When TiCr2NbO8 (C222) is calculated with vdW-DF-cx, the magnetic moment is 0.42 μB per atom. We ran DFT-r2SCAN on BaAl4O7 (C2/c) (under uniaxial strain of +3.6% in the [001] direction) and found that its calculated band gap is 4.49 eV. When Sr2MnWO6 (P2_1/c) is calculated with TM (remark: not the ground state), the largest spin moment on one atom is 4.351 μB. When it is measured, the ordered moment is 4.54 μB (for Mn, 2.4 K, neutron powder diffraction). When BaSrPb2Te4 (P2/m) is calculated with DFT-PBEsol, the formation energy is -1.04 eV per atom. When Pd6CoAl2 (Fmmm) is calculated with SevenNet-0 (machine-learned potential) (remark: doubtful: it relaxed to a cell whose proportions differ from the given one's by over 8%), the formation energy is -0.54 eV per atom. We ran rev-vdW-DF2 on GeSb2Te4 (R3m) (+1.2% uniaxial strain along [11-20]) and found that its volume is 31.9 Å³ per atom. We ran DFT-r2SCAN on BaLaN (P4/nmm) and found that its density is 4.987 g/cm³, its mean distance to the nearest neighbour is 2.903 Å, its lattice constant a is 4.622 Å, its lattice constant c is 9.048 Å and its mean distance from the N site to its 4 nearest neighbours is 2.456 Å. When Hf2PtNiGe2 (R3m) is calculated with DD-r²SCANH, the calculated band gap is 1.07 eV. We ran DFT-r2SCAN on LaAuZn (Pnma) and found that its formation energy is -0.72 eV per atom. We ran MACE-MPA-0 (machine-learned potential) on Ti3V3CN5 (P3m1) and found that its lowest optical phonon at the zone centre (negative if imaginary) is 93.15 cm⁻¹. When HfZrO4 (Cmmm) (+1.5% shear strain between [100] and [001]) is calculated with SCAN0, the calculated band gap is 6.42 eV. We ran EAM (force field) on Ta2CoAl3 (R-3m) (remark: doubtful: it relaxed to a cell whose proportions differ from the given one's by over 8%; without LO-TO splitting) and found that its highest zone-center phonon is 453 cm⁻¹.